Calculated properties

Compound & Symmetry & System & measured & Method & Remark & Result \\
\hline
Cd$_2$HgZnSe$_4$ & Imm2 & - & - & PET-OMat-S (machine-learned potential) & - & formation energy -0.52 eV per atom \\
KNaZnCdBiSb & P3m1 & - & - & r2SCAN & - & volume 30.0 Å³ per atom \\
Cu$_5$HF$_4$ & R$\bar{3}$m & - & - & r2SCAN & - & density 6.597 g/cm³; mean distance to the nearest neighbour 2.145 Å; lattice constant a 2.798 Å; lattice constant c 43.97 Å; mean distance from the Cu site to its 6 nearest neighbours 2.190 Å \\
Ag3Cd & Pm-3m & on the lattice of Ag3In & - & optPBE-vdW & - & bulk modulus 68 GPa \\
Zr4VC4 & I4/m & - & - & r2SCAN & - & density of states within about 0.2 eV of the Fermi level 0.397 states/eV per atom; spin polarisation near the Fermi level 26.10 %; shear modulus (Hill average) 136.3 GPa; Young's modulus (Hill average) 327.8 GPa; elastic constant C11 356.8 GPa; elastic constant C12 93.73 GPa \\
Li$_3$BiO$_4$ & I$\bar{4}$3m & - & - & PBEsol & - & volume 10.2 Å³ per atom \\
In$_2$Se$_3$ & R$\bar{3}$m & P = 2 GPa & In2Se3 (β, R-3m) at ambient pressure: band gap 1.42 eV (single crystal, extrapolated to 0 K, assuming intrinsic conduction, electrical conductivity) & HSE06 & - & calculated band gap 0.00 eV \\
BeCd$_6$Te$_7$ & R3 & - & - & PET-OMAD-S (machine-learned potential) & - & volume 32.1 Å³ per atom \\
Ta$_3$B$_4$ & Immm & +1.5% strain applied along the [001] axis & unstrained Ta3B4 (Immm): volume 10.30 Å³/atom (diffraction) & r2SCAN & - & volume 10.4 Å³ per atom \\
Mo$_3$NbCN$_2$ & Imm2 & - & - & r2SCAN & - & formation energy -0.46 eV per atom \\
TiNi$_3$ & I4/mmm & - & - & WC & - & density of states within about 0.2 eV of the Fermi level 0.782 states/eV per atom; mean Fermi velocity 2.183 10⁵ m/s \\
Nb4Mo3Ru & Pmmm & -1% biaxial strain in the (001) plane & - & r2SCAN & - & lattice constant a 3.166 Å; lattice constant b 4.489 Å; lattice constant c 9.170 Å; density 9.691 g/cm³; mean distance to the nearest neighbour 2.747 Å; shortest distance from Nb to its first shell of neighbours 2.747 Å \\
ordered In$_{0.25}$Al$_{0.75}$P & Amm2 & under biaxial strain of +1% in the (100) plane & - & PBEsol & - & volume 21.9 Å³ per atom \\
Na$_4$Y$_2$ScInTe$_8$ & C2/m & - & - & r2SCAN & doubtful: the gap is so narrow that the bands may be crossed or inverted & calculated band gap 0.02 eV \\
FeCuSn & Cmcm & - & - & PBEsol & - & formation energy 0.14 eV per atom \\
HfZrTiNi$_4$As$_3$P & Pm & under biaxial strain of -1% in the (001) plane & - & r2SCAN & - & energy relative to the unstrained cell 2.638 meV/atom; mean in-plane stress, positive in tension -2.705 GPa \\